Computed values

NaBC [No. 194]; r²SCAN; density 2.68 g/cm³; energy above competing phases 24 meV/atom; cohesive energy 5.08 eV/atom
NaPdF3 [Pnma]; HSE; energy of formation -1.99 eV per atom
Cs2PtC2 [P-3m1]; HSE; volume 29.6 Å³ per atom [expt.: volume = 28.71 Å³/atom (diffraction)]
wurtz-stannite SnCdAg2S4; HSE; calculated band gap 1.40 eV
ZnMg4O5 [No. 12]; HSE; lattice thermal conductivity in its best direction at 300 K by the Boltzmann equation in HSE06 20.15 W/(m K)
Ga3Ba3N5 [No. 15]; r²SCAN; net moment 0.00 μB per atom
TiFePd6 [P4/mmm], (113) surface; r2SCAN+rVV10; surface energy 2.20 J/m²
Te2O5 [No. 4]; phonons at Γ and the response to a field (r2SCAN+rVV10); static permittivity, as AMSET was given it 14.3; polar phonon's effective energy 58 meV
La4CaN4 [No. 87]; r²SCAN; density 5.91 g/cm³; energy above competing phases 33 meV/atom; cohesive energy 5.43 eV/atom; states at Fermi level 0.26 per eV per atom
Ta6Sr3Si4O26 [No. 189], (0001) surface; r²SCAN; ionization potential 5.82 eV
FeMgCaNaSi4O12 [No. 5]; r2SCAN+U, with HSE06's ε∞; highest vibration at Γ, with the longitudinal shift 1140 cm⁻¹
NaHf3Te6 [P-3m1]; the Boltzmann equation for a metal (r2SCAN, scaled by Ziman's formula, with PBEsol's spin-orbit correction); phonon-limited resistivity at 77 K by Ziman's formula in r2SCAN, with any correction for spin-orbit coupling 33.13 μΩ cm